1. orthorhombic gersdorffite (nickel arsenide sulfide): HSE12s theoretical energy gap 0.00 eV
2. BaYCuTe₃ [Cmcm, No. 63], arsenic replacing tellurium (6-fold site), 1 out of 18: r²SCAN+rVV10 theoretical largest gap near E_F 0.747 eV, theoretical HOMO-LUMO gap 0.000 eV
3. La₂Ni₂GeAs [P6̄m2, No. 187], cerium replacing lanthanum, 1 out of 8: PBEsol density of states within about 0.4 eV of the Fermi energy 0.959 states/eV per atom
4. Ag₄CuIn (010) [Amm2, No. 38], 5.9 Å thick: HSE06 (remark: doubtful: it includes the strain energy of another functional's geometry) γ_surf 0.78 J m⁻²
5. digallium trisulfide, nanosheet: r²SCAN+rVV10 electron affinity (EA) 4.59 eV
6. NbSn2Se3S3 [Cm]: r²SCAN+D3(BJ) E_form -0.67 eV per atom
7. BaBe₂N₂ [I4/mcm, No. 140]: r2SCAN theoretical lowest direct bandgap 1.646 eV
8. ZnGeN2 [I-42d], (110) surface, 9.6 Å film: HSEsol theoretical lowest direct bandgap 2.709 eV; vs observed: bulk ZnGeN2 (beta-NaFeO2-type orthorhombic, Pna21): band gap = 3.4 eV (powder, UV-vis diffuse reflectance)
9. IrSbS [Pca21], (100) surface, 6.0 Å film: HSE06 valence band maximum below the vacuum level 5.21 eV
10. TiPdGe [P6̄2m, No. 189], antimony replacing palladium, doped with 11.1% antimony: r2SCAN a-axis length 6.632 Å, c-axis length 3.789 Å, average distance from the dopant site to its 4 nearest neighbors 2.771 Å, per-atom volume change ΔV/V_0 2.444 %
11. Hf₃Ti₇Ga₃Sb₃ [P6̄2m, No. 189]: HSE06 density of states within about 0.4 eV of the Fermi energy 0.449 states/eV per atom
12. Mg5CdSSe5 [P31m]: PBEsol bulk elastic modulus 50 GPa
13. AgBi₂O₃F (010) [P2₁/m, No. 11], 5.3 Å thick: r2SCAN valence band maximum below the vacuum level 5.29 eV
14. VNiGe (001) [Pnma, No. 62], 3.5 Å thick: LDA (VWN) density of states within about 0.2 eV of the Fermi energy 1.106 states/eV per atom
15. Mg₂Rh₅NiB₂ [P4/mbm, No. 127]: PBEsol density of states within about 0.4 eV of the Fermi energy 0.679 states/eV per atom, spin polarization ratio near the Fermi energy -21.63 %, maximum atom-resolved spin moment 0.660 Bohr magnetons
16. MgZn₇S₅Te₃ [Cm, No. 8], aluminum replacing zinc (site 4 of 7), 1 out of 14: r2SCAN substitution energy 1.08 eV
17. germanium disulphide (100) [Fdd2, No. 43], 11.9 Å thick: r2SCAN (remark: doubtful: the cells may differ in a second way, such as a distortion that only some of them made, so their differences needn't come from the stated change) theoretical lowest direct bandgap 2.057 eV
18. HfFeIr2Co2Ga2 [P-4m2]: PBEsol density of states within about 0.4 eV of the Fermi energy 0.533 states/eV per atom, spin polarization ratio near the Fermi energy -36.19 %, maximum atom-resolved spin moment 2.713 Bohr magnetons
19. La2Fe2CoPtB4 [C222]: r2SCAN density 8.089 g cm⁻³, mean nearest-neighbor separation 2.200 Å, a-axis length 5.252 Å, lattice parameter b 10.22 Å, c-axis length 5.255 Å, mean nearest-neighbour (NN) distance of cobalt for a coordination number of 4 1.936 Å
20. Mn₁₂Ge₂SnSi [Fm3̄, No. 202]: r2SCAN magnetization M 2.79 Bohr magnetons per atom
21. LaRuNAs [P4/nmm, No. 129], neutral lanthanum vacancy, supercell of 32 atoms: PBEsol density of states within about 0.4 eV of the Fermi energy 0.422 states/eV per atom
22. La4Ag3Sn [I4/mmm], (100) surface, 13.5 Å film: r2SCAN electron work function 3.10 eV
23. strontium tin oxide [Imma, No. 74], platinum replacing tin, 1 out of 6: HSE06 a-axis length 5.680 Å, lattice parameter b 8.006 Å, c-axis length 5.734 Å, average distance from the dopant site to its 6 nearest neighbors 2.021 Å, per-atom volume change ΔV/V_0 -1.215 %
24. ScZrTi₂P₂ [I4mm, No. 107]: r2SCAN a-axis length 3.707 Å, c-axis length 14.42 Å